Li2CdGeSe3Te in Cm by MACE-MPA-0 (machine-learned potential) -> mean atomic volume 27.1 A^3/atom
TiV2AlC2 in P6_3/mmc by DFT-LDA -> mean atomic volume 10.9 A^3/atom
carbon disulfide in Pbcn, at 2 GPa by CHGNet 0.3.0+D3(BJ) (machine-learned potential) (remark: doubtful: it relaxed to a cell whose proportions differ from the given one's by over 8%) -> mean atomic volume 20.8 A^3/atom
AuBiTe in C2/c by PET-OMAD-S (machine-learned potential) (remark: doubtful: it relaxed to a cell whose proportions differ from the given one's by over 8%) -> mean atomic volume 27.1 A^3/atom
YZnIn in C2/m by DFT (PBEsol) -> mean atomic volume 21.8 A^3/atom
Co2Cu2Ni3 in Cm by SevenNet-l3i5 (machine-learned potential) -> mean atomic volume 11.0 A^3/atom
HfNi2Ru4Zn in Amm2 by DFT (r2SCAN) -> mean atomic volume 13.7 A^3/atom
HfPd2In in P4/mmm by DFT-LDA -> mean atomic volume 17.2 A^3/atom
ZrNbMo2S8 in P-6m2 by rev-vdW-DF2 -> mean atomic volume 19.2 A^3/atom
Sc2Se2Te in Immm, +1% biaxial strain in the (001) plane by hybrid DFT (HSE06) -> mean atomic volume 27.3 A^3/atom
Ba4RhP in C2/m, -0.8% biaxial strain in the (001) plane by MACE-MPA-0 (machine-learned potential) -> mean atomic volume 47.4 A^3/atom
BaRhO6I in P312, at 15 GPa by DFT (PBEsol) (remark: doubtful: two programs disagree under PBEsol) -> mean atomic volume 13.7 A^3/atom
TaV5C4 in P4/m by hybrid DFT (HSE06) -> mean atomic volume 9.6 A^3/atom
ordered Hf1.5Ti0.5Ir3 in Amm2 by DFT (r2SCAN) -> mean atomic volume 16.5 A^3/atom
CuAg2In2 in P-3m1 by DFT (PBEsol) -> mean atomic volume 19.1 A^3/atom
Ga3B4As4Sb3 in R3m by MACE-MPA-0 (machine-learned potential) -> mean atomic volume 19.3 A^3/atom
Tl2FeSnTe4 in I-42m by DFT (r2SCAN) -> mean atomic volume 32.8 A^3/atom
Ni3Te4 in R-3m by HISS -> mean atomic volume 20.0 A^3/atom
Ti2TaMoC3 in P1 by PET-MAD-S 1.6 (machine-learned potential) -> mean atomic volume 11.8 A^3/atom
Au4Si in P4/nmm by MACE-MPA-0 (machine-learned potential) -> mean atomic volume 18.3 A^3/atom
Ni3Ag2Cu2 in I4mm by EAM (force field) -> mean atomic volume 13.4 A^3/atom
CoIr4Fe3 in I4/mmm by MACE-MPA-0 (machine-learned potential) -> mean atomic volume 13.2 A^3/atom
PdAg2CuIn2 in P3m1 by SOGGA -> mean atomic volume 16.6 A^3/atom
Cu2MnGeS4 in I-42m by DFT (r2SCAN) -> mean atomic volume 19.0 A^3/atom
L12 CrPd3, -0.8% (001) biaxial strain by r²SCAN+rVV10 -> mean atomic volume 14.5 A^3/atom
MoCr4Al in F-43m by PET-OMat-S (machine-learned potential) -> mean atomic volume 12.9 A^3/atom
Rb2NaMnH6 in P-3m1 by BEEF-vdW -> mean atomic volume 18.1 A^3/atom
ScAsS4 in I-4 by HISS+SOC -> mean atomic volume 26.5 A^3/atom
Sn3Ge2C7 in P3m1 by DFT (r2SCAN) -> mean atomic volume 13.3 A^3/atom
HfGeO4 in I41/amd by PBEsol+U -> mean atomic volume 11.6 A^3/atom; vs expt.: HfGeO4 (I41/a): volume 10.34 Å³/atom (diffraction)
polar orthorhombic hafnium oxide in Pca2_1 by OFR2 -> mean atomic volume 10.9 A^3/atom; vs expt.: HfO2 (P21/c): volume 11.53 Å³/atom (diffraction)
Pd4Ag2Hg in Immm by SevenNet-0 (machine-learned potential) -> mean atomic volume 16.9 A^3/atom